cotunnite (PbCl2) [Pnma], +0.75% biaxial strain in the (010) plane; GGA-PBE; V/N: 28.5 Å3/atom [experiment: unstrained PbCl2 (Pnma): volume = 25.91 Å³/atom (diffraction)]
Mo2S3Se [P3m1], -1.5% biaxial strain in the (0001) plane; GGA-PBEsol; CBM effective mass: 0.50 m_e
SnSi3C4 [P-43m]; PET-OMat-S (machine-learned potential); lowest ω_opt(Γ) (< 0 if imaginary): 224.4 cm-1
KSrAl7Ge [P4mm]; PET-OMat-S (machine-learned potential); formation energy: -0.13 eV/atom
MoRuSe2Te2 [P2/m]; GGA-PBEsol; mean density of states in a window of roughly ±0.2 eV centred on EF: 0.470 states/eV per atom
CsSrVO4 [P212121]; r²SCAN; net magnetization: 0.00 Bohr magnetons per atom
WMo3O12 [Pm], +2.4% biaxial strain in the (001) plane; B3LYP; calculated smallest valence-to-conduction band gap at the same k-point: 4.229 eV
HfSiO4 [P21/c]; GGA-PBEsol; density: 7.552 g/cm3; mean nearest-neighbour distance: 1.826 Å; cell parameter a: 5.304 Å; cell length b: 4.544 Å; cell length c: 5.278 Å; conventional unit cell angle β: 110.7 ° [experiment: HfSiO4 (hafnon, I41/amd): density = 6.97 g/cm³ (calculated from X-ray cell, synthetic)]
CsRbNaScF6 [P42/mmc]; rev-vdW-DF2 (remark: doubtful); direction-averaged hole mass mh (harmonic mean): 7.204 m_e; maximum phonon frequency at Γ (simulation cell): 498.2 cm-1
rutile-type ruthenium oxide; GFN1-xTB (tight binding); total energy with respect to the Pa-3 structure: -88.48 meV/atom
β1-trinickel silicide, at 10 GPa; WC; avg. Fermi velocity vF: 1.727 10⁵ m/s
BaSrIn2O5 [Cc]; GGA-PBE; calculated bandgap energy: 1.03 eV